- ordered Ga₀.₅Al₀.₅N (R3m, No. 160), external pressure of 6 GPa: evGW0@r2SCAN calculated energy gap 4.72 eV
- ordered Hf₀.₅Zr₀.₅N (P6₃/mmc, No. 194): PBEsol density of electronic states g(E) within roughly 0.2 eV on either side of the Fermi level 0.105 states/eV per atom, isotropic shear modulus μ (Hill approximation) 188.7 GPa, VRH-averaged elastic modulus E 459.3 GPa, C11 523.9 GPa, C12 135.9 GPa, C13 152.9 GPa
- BaSrPdAg (Amm2): OFR2 average volume per atom 30.2 Å3/atom
- Ga4Te5Se (P1): PET-OMat-S (machine-learned potential) average volume per atom 32.2 Å3/atom
- Zn₂ScGa₃O₈ (R3̄m, No. 166): SevenNet-0 (machine-learned potential) ΔH_f -2.07 eV atom⁻¹
- ordered Rb₂Se₀.₅Te₀.₅ (R3̄m, No. 166), (112̄0) in-plane biaxial strain of -3.6%, no out-of-plane cell relaxation: HSE06 calculated energy gap 2.69 eV
- cesium hexachloroniobate(V) (R3̄, No. 148), external pressure of 4 GPa: PET-MAD-S 1.6 (machine-learned potential) (remark: without LO-TO splitting) ω_max(Γ) 377 cm^-1
- Ta5W (P-3m1), at 16 GPa: vdW-DF3-opt2 average volume per atom 16.4 Å3/atom
- VRu2Si (Fm-3m): r2SCAN+SOC (remark: not the ground state) density of electronic states g(E) within roughly 0.2 eV on either side of the Fermi level 0.551 states/eV per atom, largest single-site spin moment (m_max) 1.048 Bohr magnetons, highest atom-resolved orbital moment m_L in absolute value 0.008 Bohr magnetons
- Cu₂HgBrCl₂I (P1, No. 1): PET-OMAD-S (machine-learned potential) isotropic shear modulus μ (Hill approximation) 7.56 GPa, VRH-averaged elastic modulus E 20.15 GPa, highest zone-center phonon frequency of the computed cell 245.8 cm^-1, ΔE_mix vs. P1 Cu₂HgBr₃I and P1 Cu₂HgCl₃I 0.233 meV per atom, Poisson's ratio (Hill) 0.333, longitudinal wave velocity of the polycrystalline aggregate 2.356 km/s
- Sc₂RuCo₃ (R3̄m, No. 166): r2SCAN a-axis lattice constant 4.951 Å, c-axis lattice parameter 12.29 Å, mass density 7.021 g/cc, nearest-neighbor distance averaged over all atoms 2.622 Å
- TiMoZn₄ (P4/mmm, No. 123): PBEsol resistivity–mean free path product in the basal plane 10.94 10⁻¹⁶ Ω m², product of resistivity and electron mean free path along the c direction 22.75 10⁻¹⁶ Ω m², Poisson's ratio (Hill) 0.337, longitudinal wave velocity of the polycrystalline aggregate 5.036 km/s, aggregate shear-wave velocity V_S 2.495 km/s, Debye temperature Θ_D from the average sound velocity 344.5 K
- NiS (Fm-3m): BLYP average volume per atom 14.2 Å3/atom; vs measured: NiS (R3m): volume 13.96 Å³/atom (diffraction)
- InAu5Al (P4/mmm): OFR2 calculated energy gap 0.00 eV
- Pb₃Si₅ (I4̄2m, No. 121): SevenNet-0 (machine-learned potential) ΔH_f 0.52 eV atom⁻¹
- NiPt₅Fe₂ (I4/mmm, No. 139), (001) in-plane biaxial strain of -3.6%, no out-of-plane cell relaxation: r2SCAN calculated energy gap 0.00 eV
- GaAl₂As₂Sb (I4̄m2, No. 119): HLE17 hole effective mass (harmonic mean over directions) 0.191 m0
- LaAu₅ (P6/mmm, No. 191): r2SCAN ΔH_f -0.49 eV atom⁻¹
- ordered BeZnSe₁.₅S₀.₅ (Cm, No. 8): r2SCAN+D3(BJ)-ATM (remark: doubtful: it includes the strain energy of another functional's geometry) ΔE_mix vs. Cm BeZnSe₂ and Cm BeZnS₂ 13.45 meV per atom
- ordered Y₃Al₀.₅Ga₀.₅N (Fm3̄m, No. 225), shear strain of +6.75% between the [110] and [001] directions: PET-OMat-S (machine-learned potential) lowest q = 0 optical phonon frequency ν_opt (minus sign if imaginary) 40.95 cm^-1
- Mg₆TiNb₂Pb₃ (C2/m, No. 12): PBEsol average volume per atom 20.1 Å3/atom
- MgTi2O4 (Fd-3m), +2% biaxial strain in the (110) plane: TM density of electronic states g(E) within roughly 0.4 eV on either side of the Fermi level 0.616 states/eV per atom, E_strain 6.214 meV per atom, mean in-plane stress (negative in compression) 4.927 GPa
- CdSiP2 (I-42d), +1.5% uniaxial strain along [100]: N12 average volume per atom 20.6 Å3/atom
- TiW₄ (R3̄m, No. 166): EAM (force field) C44 117.4 GPa, Poisson's ratio (Hill) 0.275, longitudinal wave velocity of the polycrystalline aggregate 5.050 km/s, aggregate shear-wave velocity V_S 2.812 km/s, Debye temperature Θ_D from the average sound velocity 368.1 K